{"compound": "Cd₂ZnS₂Se (100)", "space_group": "Imm2", "system": "8.1 Å film", "method": "HSE06 hybrid DFT", "ionization potential [eV]": 6.56}
{"compound": "Mg2CdZn3O6", "space_group": "P31m", "system": "(10-10) surface, 5.0 Å film", "method": "r2SCAN meta-GGA", "ionization potential [eV]": 5.95}
{"compound": "SnO₂ (0001)", "space_group": "P3₁21", "system": "10.4 Å film", "expt.": "SnO2 (rutile, P42/mnm): ionisation energy = 8.5 eV", "method": "r2SCAN meta-GGA", "ionization potential [eV]": 7.66}
{"compound": "β-cristobalite SiO₂ (110)", "space_group": "I4̄2d", "system": "10.6 Å film", "expt.": "SiO2 (amorphous): ionisation energy = 9.4 eV", "method": "DFT (PBE)", "ionization potential [eV]": 8.16}